First-principles data

When cubic cadmium(II) fluoride (4 GPa) is calculated with GW (G0W0 from PBE), the calculated band gap is 5.57 eV. When CdF2 (Fm-3m) at ambient pressure is measured, the band gap is 8.0 eV (approximate).

We ran rSCAN on HfSn3Se8 (Pm-3m) (at 2 GPa) and found that its calculated band gap is 0.00 eV.

When PtPd2NiGe4 (Pm, #6) (biaxially strained by -4.5% in the (001) plane, cell otherwise fixed) is calculated with GGA-PBEsol, the calculated band gap is 0.00 eV.

We ran GW (G0W0 from PBEsol) on ilmenite-type magnesium metagermanate (R-3, #148) and found that its calculated band gap is 6.28 eV. As measured, MgGeO3 (Pbca) has an optical gap of 5.68 eV (polycrystal, 295 K, diffuse reflectance).